DFT results

rhombohedral MnAlBSnO₆ (space group R3, no. 146); GGA-PBEsol; volume: 10 Å³ per atom
rhombohedral lanthanum aluminum gallium oxide (LaAlGa₂O₆) (space group R3̄, no. 148); GGA-PBEsol; hole mass (harmonic mean over directions): 1.655 m_e
monoclinic C₁₆H₆Cl₂N₄ (space group P2₁/c, no. 14), at 2 GPa; HSE06+D3(BJ) (remark: without LO-TO splitting); highest zone-center phonon frequency: 3252 cm⁻¹
Sr2Cr3O3S2 (space group Pbam); r²SCAN; density of states within about 0.4 eV of the Fermi level: 0.134 states/eV per atom; spin polarisation near the Fermi level: 90.51 %; largest spin moment on one atom: 3.704 μB
hexagonal MnNi₇ intermetallic (space group P6̄m2, no. 187); PBEsol+DMFT; largest lasting moment of a d shell in the paramagnet: 3.472 μB; largest instantaneous moment of a d shell: 3.647 μB
tetragonal cadmium cobalt oxide (CdCoO₂) (space group P4/nmm, no. 129); SOGGA (remark: not the ground state); lowest optical phonon at the zone centre (negative if imaginary): -189.7 cm⁻¹
cubic CuInSn intermetallic (space group F4̄3m, no. 216); LDA; elastic constant C44: 20.44 GPa; Poisson's ratio (Hill average): 0.358; longitudinal speed of sound in a polycrystal: 3.709 km/s; transverse speed of sound in a polycrystal: 1.745 km/s; elastic Debye temperature: 213.5 K
tetragonal FeLuNO (space group P4/mmm, no. 123), spins up-down-up-down; HSE06; net magnetic moment: 0.0 μB per atom
EuNi2Ga (space group P63/mmc); GGA-PBEsol; density of states within about 0.2 eV of the Fermi level: 1.959 states/eV per atom; spin polarisation near the Fermi level: 71.25 %; shear modulus (Hill average): 36.89 GPa; Young's modulus (Hill average): 94.77 GPa; elastic constant C11: 178.6 GPa; elastic constant C12: 75.38 GPa
hexagonal U₂NiCdSn₂ intermetallic (space group P6̄m2, no. 187); GGA-PBEsol; density of states within about 0.2 eV of the Fermi level: 1.535 states/eV per atom; spin polarisation near the Fermi level: 32.36 %; largest spin moment on one atom: 1.702 μB
rhombohedral Ag₃SO₃F₃ (space group R3, no. 146); HSE06; calculated band gap: 1.7 eV
tetragonal Sr₅Ge₃O₈ (space group I4mm, no. 107); GGA-PBEsol (remark: doubtful); hole mass (harmonic mean over directions): 1.228 m_e
monoclinic HgZnMg₂SSe₃ (space group Pm, no. 6), at 2 GPa; PET-OMAD-S+D3(BJ) (machine-learned potential); volume: 23 Å³ per atom
orthorhombic Mg₃S₂Te (space group Immm, no. 71); r²SCAN; calculated band gap: 1.4 eV
alpha-magnesium pyrovanadate, -1% uniaxial strain along [010]; GGA-PBEsol; volume: 12 Å³ per atom [lab value: unstrained Mg2V2O7 (P21/c): volume = 11.74 Å³/atom (diffraction)]
layered perovskite Ta₂SrK₂O₇, -3% uniaxial strain along [110], other dimensions held; r²SCAN+SOC; calculated smallest direct gap: 3.042 eV
tetragonal V₂Pt₃Zn intermetallic (space group P4/mmm, no. 123); GGA-PBEsol; density of states within about 0.2 eV of the Fermi level: 0.587 states/eV per atom
trigonal Ni₂Au intermetallic (space group P3̄m1, no. 164); r²SCAN; net magnetic moment: 0.5 μB per atom
tetragonal Li₂BaGeS₄ (space group P4̄2₁m, no. 113); LDA; density of states within about 0.4 eV of the Fermi level: 0.316 states/eV per atom
orthorhombic indium antimonate (space group Cmmm, no. 65); GGA-PBEsol; formation energy: -1.6 eV per atom
KHgNO3Cl2 (space group P63/mmc); SevenNet-l3i5 (machine-learned potential); bulk modulus: 14 GPa
MgCu2I4 (space group I-42m); GFN1-xTB (tight binding); elastic constant C13: 14.64 GPa; elastic constant C33: 30.04 GPa; elastic constant C44: 13.57 GPa; Poisson's ratio (Hill average): 0.271; longitudinal speed of sound in a polycrystal: 2.687 km/s; transverse speed of sound in a polycrystal: 1.506 km/s
hexagonal sodium copper selenide (NaCuSe) (space group P6₃/mmc, no. 194); SevenNet-l3i5 (machine-learned potential); elastic constant C44: 9.42 GPa; Poisson's ratio (Hill average): 0.308; longitudinal speed of sound in a polycrystal: 3.823 km/s; transverse speed of sound in a polycrystal: 2.015 km/s; elastic Debye temperature: 245.6 K
rhombohedral Al₂MgGeO₆ (space group R3̄, no. 148); HSE06; calculated band gap: 6.7 eV
tetragonal cobalt platinum silicide (CoPt₅Si₃) (space group I4̄m2, no. 119); LDA (remark: doubtful: it includes the strain energy of another functional's geometry); formation energy: -0.7 eV per atom
orthorhombic Ti₂CuAl intermetallic (space group Pmmm, no. 47); r²SCAN; lattice constant a: 2.870 Å; lattice constant b: 3.942 Å; lattice constant c: 10.61 Å; density: 5.153 g/cm³; mean distance to the nearest neighbour: 2.587 Å; shortest distance from Ti to its first shell of neighbours: 2.512 Å
monoclinic sodium lead hafnium selenide (Na₂PbHfSe₄) (space group P2/m, no. 10); PET-OMat-S (machine-learned potential); shear modulus (Hill average): 21.61 GPa; Young's modulus (Hill average): 53.95 GPa; Poisson's ratio (Hill average): 0.248; longitudinal speed of sound in a polycrystal: 3.295 km/s; transverse speed of sound in a polycrystal: 1.907 km/s; elastic Debye temperature: 212.4 K
orthorhombic Ta₂NbW₅ intermetallic (space group Cmmm, no. 65); PET-MAD-S 1.6 (machine-learned potential); shear modulus (Hill average): 83.03 GPa; Young's modulus (Hill average): 217.7 GPa; Poisson's ratio (Hill average): 0.311; longitudinal speed of sound in a polycrystal: 4.202 km/s; transverse speed of sound in a polycrystal: 2.202 km/s; elastic Debye temperature: 287.1 K
rhombohedral CdCsAs₃O₆ (space group R3, no. 146); MACE-MPA-0 (machine-learned potential); volume: 22 Å³ per atom
hexagonal uranium cobalt silicide (U₂Co₃Si) (space group P6₃/mmc, no. 194), +3.6% biaxial strain in the (0001) plane, other dimensions held; LDA; net magnetic moment: 0.1 μB per atom
tetragonal zirconium selenide (Zr₃Se₂) (space group I4/mmm, no. 139); GFN1-xTB (tight binding) (remark: doubtful: it relaxed to a cell whose proportions differ from the given one's by over 8%); lowest optical phonon at the zone centre (negative if imaginary): 56.47 cm⁻¹
tetragonal Ti₃Ag₂Al intermetallic (space group P4/mmm, no. 123); GGA-PBEsol; volume: 16 Å³ per atom